- AuAlCr4S8 [F-43m], spins alternating (001) planes: mBJ total magnetic moment per atom 0.00 μB/atom
- ordered In0.5Ga0.5Se [R3m], +1% isotropic strain within the (0001) plane: PBE+D3(BJ) V/N 27.1 A^3/atom
- CdInS2Cl [P2/m]: WC directionally averaged hole effective mass (harmonic mean) 1.039 m_0
- HfMo2N3 [C2/m], +1.6% isotropic strain within the (010) plane: DFT-PBEsol mean density of states in a window of roughly ±0.4 eV centred on EF 0.362 states/eV per atom, energy relative to the unstrained structure 11.20 meV per atom, mean in-plane stress σ∥ (positive = tensile) 10.48 GPa
- Hf2TiC3 [I4/mmm]: DFT-PBE (remark: doubtful: it includes the strain energy of another functional's geometry) formation energy per atom -0.89 eV per atom
- α-AlH3, 4.5 GPa: DFT-PBE (remark: doubtful) calculated band gap Eg 2.79 eV [lab value: AlH3 (R-3c) at ambient pressure: optical gap 3.72 eV (powder, UV-vis diffuse reflectance absorption edge)]
- ScNbB4 [P6/mmm]: WC V/N 9.4 A^3/atom
- Mo3RuPt2Si3 [P3m1], in the unit cell of Mo3RuNi2Si3: WC mean density of states in a window of roughly ±0.2 eV centred on EF 0.311 states/eV per atom
- BaSrHf2O6 [Imm2], sheared by +2.25% between the [100] and [010] axes: DFT-PBEsol electron effective mass m* 0.58 m_0
- In3GaTe2Se2 [P3m1], +1% [1-100] uniaxial strain: HSE03 calculated band gap Eg 0.60 eV
- TiWO4 [Cmmm], +2.4% biaxial strain in the (001) plane, other dimensions held: DFT-r2SCAN mean density of states in a window of roughly ±0.2 eV centred on EF 0.644 states/eV per atom
- In2B3N3P2 [Cm]: PET-OMat-S (machine-learned potential) lowest zone-centre optic mode frequency (negative when imaginary) -381.1 cm^-1
- MnPS3 [C2/m]: MS2 total magnetic moment per atom 0.00 μB/atom
- TaNb2C3 [Immm]: DFT (LDA) lowest zone-centre optic mode frequency (negative when imaginary) 141.4 cm^-1
- LiMoP2O8 [P21/c]: WC total magnetic moment per atom 0.08 μB/atom
- MgSnO2 [P4mm]: r2SCAN+rVV10 (remark: doubtful) directionally averaged hole effective mass (harmonic mean) 1.629 m_0
- Ir2Si [P63/mmc], 10 GPa: MS2 mean density of states in a window of roughly ±0.2 eV centred on EF 0.447 states/eV per atom
- AlB2N2P [Cm]: HSEsol calculated band gap Eg 2.18 eV
- Li6SbBi [R-3m]: DFT-PBE compression modulus 30 GPa
- Ga6As2PSb3 [P31m]: DFT-r2SCAN mean density of states in a window of roughly ±0.4 eV centred on EF 0.030 states/eV per atom
- CoNi2B3 [C2/m]: DFT-PBE formation energy per atom -0.29 eV per atom
- KSbSe2 [P2/c], +4.5% [001] uniaxial strain: PET-OMat-S (machine-learned potential) V/N 35.4 A^3/atom [lab value: unstrained KSbSe2 (P-1): volume 30.48 Å³/atom (diffraction)]
- Fe3Co3PtNi5 [Pm], -2.4% uniaxial strain along [001]: DFT-PBEsol mean density of states in a window of roughly ±0.4 eV centred on EF 0.832 states/eV per atom, spin polarization near the Fermi level -41.86 %, maximum local spin moment 2.738 Bohr magnetons, energy relative to the unstrained structure 4.352 meV per atom, uniaxial normal stress (compression negative) -5.010 GPa
- Nb2CGe MAX phase: PET-OMat-S (machine-learned potential) (remark: without LO-TO splitting) highest phonon wavenumber at q = 0 (without LO–TO splitting) 598 cm^-1
- rhombohedral BaTiO3, -3% isotropic strain within the (0001) plane: DFT-PBE V/N 12.9 A^3/atom [lab value: unstrained BaTiO3 (R3m): volume 12.84 Å³/atom (diffraction)]
- W3SeO12 [Pmm2]: SevenNet-l3i5 (machine-learned potential) lowest zone-centre optic mode frequency (negative when imaginary) -100.4 cm^-1
- ordered Ta0.5Nb0.5N [P-6m2]: PET-OMAD-S (machine-learned potential) (remark: without LO-TO splitting) highest phonon wavenumber at q = 0 (without LO–TO splitting) 662 cm^-1
- Ir2Co5Ni [C2/m]: DFT (LDA) calculated band gap Eg 0.00 eV
- V2ZrSi2 [I4/mmm]: DFT-PBEsol product of resistivity and electron mean free path along the c direction 13.86 10⁻¹⁶ Ω m²
- TiNb2MoN4 [P2/m]: PET-OMat-S (machine-learned potential) lowest zone-centre optic mode frequency (negative when imaginary) 37.74 cm^-1
- Al2ScN3 [P3m1], +4.5% uniaxial strain along [1-100], other dimensions held: AM05 calculated smallest direct gap 3.069 eV
- Sc3YAlN5 [R3m]: DFT-PBE calculated density 4.624 g/cm³, mean NN distance 2.240 Å, lattice parameter a 3.199 Å, c lattice constant 38.99 Å, Y-site bond length averaged over the 6 nearest neighbours 2.362 Å